Calculated properties

| Crystal | Space group | Functional | Remark | Heat of formation [eV/atom] | measured |
|---|---|---|---|---|---|
| Sn2GeSi | C2/m | RPBE+D3 | doubtful: it includes the strain energy of another functional's geometry | 0.1 | - |
| ordered Si0.5Ge0.3Sn0.2 | R3m, No. 160 | DFT (PBEsol) | doubtful: it includes the strain energy of another functional's geometry | 0.1 | - |
| FeO12Pb4RuTa2 | I4/mmm, No. 139 | BLYP | doubtful: it includes the strain energy of another functional's geometry | -1.8 | - |
| ordered MoTe1.5S0.5 | Cm, No. 8 | DFT (LDA) | doubtful: it includes the strain energy of another functional's geometry | -0.4 | - |
| YMn6Sn2Si2Ge2 | P6/mmm | DFT (PBE) | - | -0.3 | - |
| ordered ZnS0.2Se0.4Te0.4 | R3m, No. 160 | SevenNet-0+D3(BJ) (machine-learned potential) | - | -0.6 | - |
| HgN2Si | P3m1, No. 156 | DFT (LDA) | doubtful: it includes the strain energy of another functional's geometry | -0.3 | - |
| ordered Mg0.5Zn2.5Ga0.5Al1.5O6 | Cm, No. 8 | DFT (PBE) | - | -2.0 | - |
| CSi | P3m1, No. 156 | DFT (PBE) | - | 0.0 | CSi (phase not stated): formation enthalpy -65.3 kJ/mol (298 K) |
| Co2RhRu | P4/mmm, No. 123 | MACE-MPA-0 (machine-learned potential) | - | 0.1 | - |
| zinc-blende AsGa | - | PET-OMat-S+D3(BJ) (machine-learned potential) | - | -0.3 | formation enthalpy -71 kJ/mol (298 K) |
| MoNbSi8Ti2Zr4 | Cm, No. 8 | DFT (PBEsol) | doubtful: it includes the strain energy of another functional's geometry | -0.8 | - |
| C3GeSi4 | P-43m, No. 215 | MACE-MPA-0 (machine-learned potential) | - | 0.2 | - |
| Ag3Cu5 | I4/mmm, No. 139 | PET-MAD-S 1.6 (machine-learned potential) | - | 0.1 | - |
| Mg6SiSnGe | Imm2 | TPSS | - | -0.2 | - |
| CMo2N2Nb | P3m1, No. 156 | PET-OMAD-S (machine-learned potential) | - | -0.6 | - |
| Bi3SbSeTe5 | Cm, No. 8 | SevenNet-l3i5+D3(BJ) (machine-learned potential) | - | -0.2 | - |
| PdPtSi2 | Pmn2_1, No. 31 | DFT (PBE) | doubtful: it includes the strain energy of another functional's geometry | -0.6 | - |
| Se2Zr | P6_3/mmc, No. 194 | PBE+D3(BJ) | - | -1.2 | - |
| C5Si3W2 | P3m1, No. 156 | DFT (PBEsol) | - | 0.2 | - |
| TiCo2Be | Fm-3m | MACE-MPA-0 (machine-learned potential) | - | -0.4 | - |
| Hf3O8Sn | I-42m, No. 121 | MACE-MPA-0+D3(BJ) (machine-learned potential) | - | -3.3 | - |
| Al2CuMg | Cmcm, No. 63 | BLYP | doubtful: it includes the strain energy of another functional's geometry | -0.2 | formation enthalpy -63.22 kJ/mol, or -0.1638 eV/atom |
| ZrGeSi | C2/c | PET-OMat-S (machine-learned potential) | - | -0.6 | - |
| Al5As2InP4 | Cm, No. 8 | LAK | doubtful: it includes the strain energy of another functional's geometry | -0.6 | - |
| ordered Hf0.5Ti0.5C | R-3m, No. 166 | DFT (LDA) | doubtful: it includes the strain energy of another functional's geometry | -1.0 | - |
| BaTe3 | P-421m | PBE+D3 | doubtful: it includes the strain energy of another functional's geometry | -0.9 | - |
| TaNbC2 | P4/mmm | PET-OMat-S (machine-learned potential) | - | -0.6 | - |
| cubic Ag2O | Pn-3m | PBE+D3(BJ) | doubtful: it includes the strain energy of another functional's geometry | 0.0 | formation enthalpy -31.05 kJ/mol, or -0.1073 eV/atom (298.15 K) |
| LaO4Sb | Cmc2_1, No. 36 | DFT (PBEsol) | - | -2.4 | - |
| ordered In0.25Al0.75N | P3m1, No. 156 | DFT (LDA) | doubtful: it includes the strain energy of another functional's geometry | -1.3 | - |
| LaNbO8ScTa | C2, No. 5 | DFT (PBEsol) | doubtful: it includes the strain energy of another functional's geometry | -3.2 | - |